First-principles data

According to r²SCAN, Pb2Cd2SSe3 (Cm) (at 3 GPa) has a directionally averaged hole effective mass (harmonic mean) of 0.478 m_e. According to HSE06, SrAl2O4 (strontium aluminate) (Ama2) (remark: doubtful) has a directionally averaged hole effective mass (harmonic mean) of 1.902 m_e. At the PBEsol+SOC level, Li2AlH5 (P4/mmm) shows a directionally averaged hole effective mass (harmonic mean) of 0.791 m_e. According to r²SCAN, MgZn2Cl6 (C2/m) (-1.5% biaxial strain in the (001) plane) (remark: doubtful) has a directionally averaged hole effective mass (harmonic mean) of 1.117 m_e. According to r²SCAN, LiInGeSe4 (I-4) has a directionally averaged hole effective mass (harmonic mean) of 0.461 m_e. According to SCC-DFTB+LJ (tight binding), C28H30O2S2 (P-1) (remark: doubtful) has a directionally averaged hole effective mass (harmonic mean) of 8.960 m_e. According to r²SCAN, CdHg2S3 (Cc) has a directionally averaged hole effective mass (harmonic mean) of 0.121 m_e and a median optical transition energy of 3.932 eV. At the LAK level, Bi2O2Se (bismuth oxyselenide) (I4/mmm) (+0.75% uniaxial strain along [100]) shows a directionally averaged hole effective mass (harmonic mean) of 0.563 m_e, a strain energy per atom of 0.382 meV atom⁻¹ and a tension-positive uniaxial stress of 0.917 GPa. Experiment gives unstrained Bi2O2Se (I4/mmm) a hole mass of 0.3 m_e (single crystal, transverse, ARPES). At the r2SCAN+SOC level, CdWN2 (P63/mmc) (on the lattice of ZnWN2) shows a directionally averaged hole effective mass (harmonic mean) of 0.784 m_e. According to r²SCAN, NaLiSc2S4 (P3m1) (-4.5% biaxial strain in the (0001) plane) has a directionally averaged hole effective mass (harmonic mean) of 0.493 m_e, a strain energy per atom of 41.05 meV atom⁻¹ and a ⟨σ∥⟩ (tension positive) of -8.048 GPa. According to HSE06, CaY2ZrO6 (R3) (+4.5% shear strain between [0001] and [11-20]) (remark: doubtful) has a directionally averaged hole effective mass (harmonic mean) of 2.688 m_e. According to r²SCAN, CaNa2I4 (C2/m) (remark: doubtful) has a directionally averaged hole effective mass (harmonic mean) of 1.097 m_e. According to PBEsol, kyanite (Al2SiO5) (P-1) (+2% biaxial strain in the (001) plane, other dimensions held) (remark: doubtful: a label or description may not fit the structure that was computed) has a directionally averaged hole effective mass (harmonic mean) of 2.707 m_e, a strain energy per atom of 8.809 meV atom⁻¹ and a ⟨σ∥⟩ (tension positive) of 7.772 GPa. At the LDA level, PbGeBr4 (C2/m) (remark: doubtful) shows a directionally averaged hole effective mass (harmonic mean) of 0.729 m_e and a ΔE (vs. C2 phase) of -0.520 meV atom⁻¹. At the PBEsol level, Ca2SnO4 (calcium orthostannate) (Pbam) (+3% biaxial strain in the (010) plane) shows a directionally averaged hole effective mass (harmonic mean) of 1.941 m_e, a strain energy per atom of 14.49 meV atom⁻¹ and a ⟨σ∥⟩ (tension positive) of 5.869 GPa. According to HLE16, BaBiCuSe3 (Cmcm) has a directionally averaged hole effective mass (harmonic mean) of 2.208 m_e. According to mBJ, PbMg2O3 (Immm) has a directionally averaged hole effective mass (harmonic mean) of 0.540 m_e. According to HISS, C6N6O3 (P2_1) (at 2 GPa) (remark: doubtful) has a directionally averaged hole effective mass (harmonic mean) of 3.209 m_e. According to PBEsol, magnesium metagermanate ilmenite (+0.5% uniaxial strain along [0001]) has a directionally averaged hole effective mass (harmonic mean) of 1.887 m_e, a strain energy per atom of 0.143 meV atom⁻¹ and a tension-positive uniaxial stress of 1.309 GPa. At the PBEsol+D3(BJ) level, CuAgAl2S2Te2 (C2) (P1 order with 50% unlike pairs) (remark: doubtful) shows a directionally averaged hole effective mass (harmonic mean) of 0.526 m_e. At the r²SCAN level, Ag2SiO3 (silver metasilicate) (P2_12_12_1) (-1.6% uniaxial strain along [010]) shows a directionally averaged hole effective mass (harmonic mean) of 2.104 m_e, a strain energy per atom of 0.473 meV atom⁻¹ and a tension-positive uniaxial stress of -0.617 GPa. At the r²SCAN level, CdSr2MnO5 (Immm) (remark: not the ground state; doubtful) shows a directionally averaged hole effective mass (harmonic mean) of 2.213 m_e. At the TASK level, SiS2 (silicon disulfide) (I-42d) (at 6 GPa) shows a directionally averaged hole effective mass (harmonic mean) of 0.984 m_e. At the MS0 level, Ba2MgAs2 (Ibam) shows a directionally averaged hole effective mass (harmonic mean) of 0.414 m_e. At the r²SCAN level, Bi6O8S (R-3) shows a directionally averaged hole effective mass (harmonic mean) of 1.679 m_e and a median optical transition energy of 5.423 eV. At the r²SCAN level, CsGaSe3 (Cc) shows a directionally averaged hole effective mass (harmonic mean) of 1.517 m_e. At the PBEsol level, BaSr2Ti3O9 (P-3m1) (+0.8% uniaxial strain along [11-20]) (remark: doubtful) shows a directionally averaged hole effective mass (harmonic mean) of 1.128 m_e. According to r²SCAN, BaCdBiF (P4/nmm) has a directionally averaged hole effective mass (harmonic mean) of 0.281 m_e. According to WC, CaF2 (Fm-3m) (+1% uniaxial strain along [111], other dimensions held) has a directionally averaged hole effective mass (harmonic mean) of 1.973 m_e. According to SCAN+rVV10, ScAsS4 (I-4) has a directionally averaged hole effective mass (harmonic mean) of 1.472 m_e. At the optB88-vdW level, BaCaPH (P6_3mc) (remark: doubtful) shows a directionally averaged hole effective mass (harmonic mean) of 1.665 m_e. According to HSE06, r-BN (R3m) (+4.5% shear strain between [1-100] and [11-20]) (remark: doubtful) has a directionally averaged hole effective mass (harmonic mean) of 0.882 m_e.